Calculated properties

Compound	Space group	Case	expt.	Functional	Remark	Result
monoclinic Sc$_2$GeO$_5$	C2/c	-2% [010] uniaxial strain	-	HSE06	doubtful	hole mass (harmonic mean over directions) 2.875 m_e
Lu2Si2O7	C2/m	-	volume = 12.51 Å³/atom (293 K, diffraction)	PET-OMAD-S (machine-learned potential)	-	volume 12.7 Å³/atom
triclinic C$_{10}$H$_6$Se$_2$	P$\bar{1}$	under 1.5 GPa	-	r2SCAN+rVV10	-	hole mass (harmonic mean over directions) 1.621 m_e
trigonal Ga$_3$InP$_4$	P3m1	(10$\bar{1}$0) in-plane biaxial strain of -1%	-	r2SCAN+rVV10	-	mean electron mass 0.19 m_e
orthorhombic CuIr$_6$Ti$_5$	Immm	constrained to the Ti$_5$Co$_6$Cu lattice	-	PBEsol	-	density of states within about 0.4 eV of the Fermi level 0.673 states/eV per atom
monoclinic CoAuS$_2$	P2/c	-	-	r2SCAN50	-	volume 16.6 Å³/atom
Ru2Ge3	R-3c	+0.5% biaxial strain in the (10-10) plane	-	PBEsol+DMFT	-	largest lasting moment of a d shell in the paramagnet 0.040 μB; largest instantaneous moment of a d shell 1.420 μB
tetragonal carbon disulfide	P4$_2$/mnm	-	-	r2SCAN+rVV10	doubtful	hole mass (harmonic mean over directions) 1.156 m_e